First-principles data

Compound  Space group  System  Method  Remark  Result  lab value
rhombohedral Pb₃CdSe₂Te₂  R3m  -  HSE06  -  theoretical direct band gap 1.105 eV  -
cubic BaIn₂O₄  Fd3̄m  at 4.5 GPa  HSE06  -  theoretical direct band gap 3.438 eV  BaIn2O4 (monoclinic, P21/c) at ambient pressure: band gap = 2.8 eV (powder, diffuse reflectance)
tetragonal MgCrO₄  I4₁/amd  -  LAK  -  theoretical direct band gap 2.186 eV  -
tetragonal MgZnSe₂  P4̄m2  -  WC  -  theoretical direct band gap 1.719 eV  -
cubic Cs₂RbInF₆  Fm3̄m  -  HSE06  -  theoretical direct band gap 7.915 eV  -
wurtzite InAs  P63mc  +1% uniaxial strain along [11-20]  HSE06  -  theoretical direct band gap 0.389 eV; ΔE vs. the undeformed cell 0.704 meV/atom; tension-positive uniaxial stress 0.794 GPa  InAs (wurtzite, P63mc): band gap = 0.48 eV (nanostructure, 10 K, polarized photocurrent spectroscopy)
tetragonal YGa₃Al₂N₆  P4̄m2  in the unit cell of ScGa₃Al₂N₆  B3LYP  -  theoretical direct band gap 3.527 eV  -
trigonal K₃ClBr₂  P3̄m1  -  LDA  -  theoretical direct band gap 4.039 eV  -
monoclinic SrCaBi₄O₈  Cm  (100)-plane biaxial strain: +2.4%  HSE06+D3(BJ)  -  theoretical direct band gap 3.828 eV  -
tetragonal CsRbCaI₄  I4mm  -  LDA  -  theoretical direct band gap 3.514 eV  -
Rb3NbO4  Imm2  -  r2SCAN0  -  theoretical direct band gap 5.455 eV  -
monoclinic ScSb₂Se₂S₂Br  C2/m  uniaxial [010] strain of +1%  r2SCAN+rVV10  -  theoretical direct band gap 1.563 eV  -
trigonal CdHgZn₂Te₄  P3m1  -  B3LYP  -  theoretical direct band gap 1.353 eV  -
cubic Hf₃SnO₈  P4̄3m  -  PBEsol  -  theoretical direct band gap 3.970 eV  -
tetragonal GeSi₂  I4̄m2  uniaxial [001] strain of +2.4%  HSE06  -  theoretical direct band gap 1.318 eV  -
orthorhombic Rb₃CuI₂  Immm  -  HSE06  -  theoretical direct band gap 2.722 eV  -
HgNO2  P21/c  -  TASK  -  theoretical direct band gap 2.743 eV  -
orthorhombic Sc₂Se₃  Immm  uniaxial [010] strain of -0.5%  revM06  -  theoretical direct band gap 3.832 eV  unstrained Sc2Se3 (Fddd): band gap = 2.13 eV
rhombohedral Y₂Sc₂AlN₅  R3̄m  -  AM05  doubtful: the gap is so narrow that the bands may be crossed or inverted  theoretical direct band gap 1.064 eV  -
monoclinic Ga₃GeCN₃  Pm  -  PBEsol+D3  -  theoretical direct band gap 2.099 eV  -
orthorhombic MgSnPAs  I2₁2₁2₁  -  M06-HF  -  theoretical direct band gap 5.521 eV  -
trigonal SrGeSO₆  P312  -  GW (G₀W₀@r2SCAN)  -  theoretical direct band gap 6.638 eV  -
CaAuF5  P-1  -  HSE06  -  theoretical direct band gap 4.800 eV  -
CsIrTe2  R-3m  +1.5% uniaxial strain along [0001]  WC  -  theoretical direct band gap 0.915 eV  -
orthorhombic InAlAsSb  Pmm2  (100)-plane biaxial strain: -1.2%  r2SCAN  -  theoretical direct band gap 0.752 eV  -
rhombohedral In₃Al₂AsSb₄  R3m  -  HISS  -  theoretical direct band gap 0.655 eV  -
orthorhombic BaBi₂S₄  Cmcm  -  DD-r2SCANH+SOC  -  theoretical direct band gap 0.917 eV  -
Sn2ZrF8  C2/m  +2.4% biaxial strain in the (001) plane  DD-RSH-CAM  -  theoretical direct band gap 7.125 eV  -
orthorhombic K₃LiO₂  Ibam  -  HSE06  -  theoretical direct band gap 3.157 eV  -
tetragonal LiAlS₂  P4̄m2  -  HSE06  -  theoretical direct band gap 4.404 eV  -
SiSSe  C2/m  -  TASK  -  theoretical direct band gap 4.035 eV  -
rhombohedral ScZnAlO₄  R3m  uniaxial [0001] strain of -1.2%  mBJ  -  theoretical direct band gap 4.936 eV  -